When cubic Ni2GaO4 in #227 is calculated with r2SCAN, the ΔEf is -1.48 eV atom⁻¹.

We ran r2SCAN on trigonal Ti2O in #150 and found that its ΔEf is -1.95 eV atom⁻¹.

We ran r2SCAN+rVV10 on rhombohedral TlIO3 in #160 and found that its ΔEf is -0.60 eV atom⁻¹. As measured, TlIO3 (R3m) has a formation enthalpy of -267.4 kJ/mol (298.15 K, evaluated thermochemical data).

When hexagonal MgW3N6 in #194 is calculated with r2SCAN, the ΔEf is -0.65 eV atom⁻¹.

When rhombohedral Y2ScB4N in #160 is calculated with r2SCAN, the ΔEf is -0.99 eV atom⁻¹.

We ran HSEsol on orthorhombic Cs2AgIBr2 in #36 and found that its ΔEf is -1.33 eV atom⁻¹.

We ran r2SCAN on hexagonal AcF3 in #194 and found that its ΔEf is -4.57 eV atom⁻¹.

We ran PBE on CsGaCl4 in P-421c and found that its ΔEf is -1.58 eV atom⁻¹.

When tetragonal Sc2WNi2C5 in #139 is calculated with r2SCAN, the ΔEf is -0.26 eV atom⁻¹.

When orthorhombic Sc3BN in #63 is calculated with r2SCAN, the ΔEf is -1.02 eV atom⁻¹.

When cubic GdHf3H8 in #221 is calculated with r2SCAN, the ΔEf is -0.56 eV atom⁻¹.

We ran PBE on orthorhombic MnNb3O6 in #71 and found that its ΔEf is -2.19 eV atom⁻¹.

We ran PBE on Y2HgF7 in P-1 and found that its ΔEf is -3.49 eV atom⁻¹.

When monoclinic Na2MnTeO6 in #14 is calculated with r2SCAN, the ΔEf is -1.63 eV atom⁻¹.

We ran PBE on tetragonal LuRu2Si2 in #139 and found that its ΔEf is -0.85 eV atom⁻¹.

We ran r2SCAN on triclinic RbCrI3 in #2 and found that its ΔEf is -1.04 eV atom⁻¹.

When monoclinic YbCuGa3 in #12 is calculated with r2SCAN, the ΔEf is -0.47 eV atom⁻¹.

We ran r2SCAN+D4 on trigonal HfOS in #156 and found that its ΔEf is -2.63 eV atom⁻¹.

When orthorhombic Ba3SbI3 in #47 is calculated with r2SCAN+rVV10, the ΔEf is -1.83 eV atom⁻¹.

When trigonal Cs2AgGaBr6 in #164 is calculated with HSEsol, the ΔEf is -1.26 eV atom⁻¹.

When monoclinic Cs3Fe2W9O30 in #8 is calculated with r2SCAN+U, the ΔEf is -2.18 eV atom⁻¹.

When orthorhombic NaZnGeF7 in #46 is calculated with HSE06, the ΔEf is -2.66 eV atom⁻¹.

We ran r2SCAN+rVV10 on monoclinic BiAu3O2Br2 in #12 and found that its ΔEf is -0.34 eV atom⁻¹.

When rhombohedral Rb2AgI in #166 is calculated with r2SCAN+rVV10, the ΔEf is -0.70 eV atom⁻¹.

When monoclinic B9O in #12 is calculated with r2SCAN, the ΔEf is -0.51 eV atom⁻¹.

When Na5Bi4Se9 in C2/m is calculated with r2SCAN+rVV10, the ΔEf is -0.84 eV atom⁻¹.

When orthorhombic ScGa3 in #59 is calculated with r2SCAN, the ΔEf is -0.41 eV atom⁻¹.

When trigonal Li2C3Se in #164 is calculated with r2SCAN, the ΔEf is -0.66 eV atom⁻¹.

We ran r2SCAN on cubic Sc2Rh6B in #225 and found that its ΔEf is -0.81 eV atom⁻¹.

We ran r2SCAN on tetragonal SrYRu3Si3 in #129 and found that its ΔEf is -0.78 eV atom⁻¹.

When orthorhombic PtBr4 in #43 is calculated with HSE06+D3, the ΔEf is -0.14 eV atom⁻¹. Measurements on PtBr4 (Pbca) find a formation enthalpy of -37.4 kcal/mol, or -0.324 eV/atom (298 K).

When orthorhombic CuIn2TiO6 in #59 is calculated with r2SCAN+U, the ΔEf is -2.11 eV atom⁻¹.